Within DFT (PBE), rhombohedral GaBP₂ [R3m] ((0001) biaxial strain, ε = +1.6%) is found to have a length of lattice vector a of 3.602 Å, a cell parameter along the c axis of 17.64 Å, a D_calc of 3.580 g/cm^3, an average nearest-neighbor distance ⟨dNN⟩ of 2.095 Å, a shortest bond length from Ga to its first coordination sphere of 2.285 Å and a maximum distance from Ga to its first-shell neighbors of 2.362 Å.
Measurements on ReTaSi (orthorhombic TiFeSi type, Ima2) find a = 6.972, b = 11.574, c = 6.657 Å (300 K, powder XRD, on the paper's own axes). Within DFT (r2SCAN), orthorhombic ReTaSi [Ima2] ((100) biaxial strain, ε = +1.5%) is found to have a length of lattice vector a of 6.859 Å, a b lattice parameter of 11.69 Å, a cell parameter along the c axis of 6.774 Å, a D_calc of 14.50 g/cm^3, an average nearest-neighbor distance ⟨dNN⟩ of 2.533 Å and a shortest bond length from Re to its first coordination sphere of 2.419 Å.
An ultrathin sheet of VOBr was studied in DFT (PBE), where its length of lattice vector a equals 3.441 Å, its b lattice parameter equals 3.796 Å, its average nearest-neighbor distance ⟨dNN⟩ equals 2.151 Å, its thickness excluding van der Waals radii equals 5.446 Å, its shortest bond length from V to its first coordination sphere equals 1.966 Å and its maximum distance from V to its first-shell neighbors equals 2.125 Å.
HfZrSe4 [P-4m2] was studied in DFT (PBEsol), where its length of lattice vector a equals 4.572 Å, its cell parameter along the c axis equals 6.624 Å, its D_calc equals 7.022 g/cm^3, its average nearest-neighbor distance ⟨dNN⟩ equals 2.661 Å and its closest interatomic contact involving zirconium equals 2.666 Å.
Within DFT (PBEsol), monoclinic Ge₂Bi₂SeSTe₃ [Cm] is found to have a length of lattice vector a of 13.15 Å, a b lattice parameter of 5.925 Å, a cell parameter along the c axis of 9.367 Å, a D_calc of 6.736 g/cm^3, an average nearest-neighbor distance ⟨dNN⟩ of 2.727 Å and an interaxial angle β in the conventional cell of 134.5 °.
When unstrained AlNaTe2 (I4/mcm) is measured, a = 8.31 Å. Within DFT (PBEsol), tetragonal AlNaTe₂ [I4/mcm] ((001) biaxial strain, ε = -1%) is found to have a length of lattice vector a of 8.039 Å, a cell parameter along the c axis of 6.798 Å, a D_calc of 4.614 g/cm^3, an average nearest-neighbor distance ⟨dNN⟩ of 2.834 Å, a shortest bond length from Te to its first coordination sphere of 2.646 Å and a maximum distance from Te to its first-shell neighbors of 2.646 Å.
rhombohedral In₂CuCoLi₄ [R3m] was studied in DFT (PBEsol), where its length of lattice vector a equals 4.346 Å, its cell parameter along the c axis equals 21.50 Å, its D_calc equals 5.381 g/cm^3 and its average nearest-neighbor distance ⟨dNN⟩ equals 2.634 Å.
Within DFT (PBEsol), ScInAlN3 [P3m1] (-0.5% biaxial strain in the (0001) plane) is found to have a length of lattice vector a of 3.106 Å, a cell parameter along the c axis of 7.629 Å, a D_calc of 5.959 g/cm^3, an average nearest-neighbor distance ⟨dNN⟩ of 2.165 Å, a shortest bond length from N to its first coordination sphere of 2.101 Å and a maximum distance from N to its first-shell neighbors of 2.303 Å.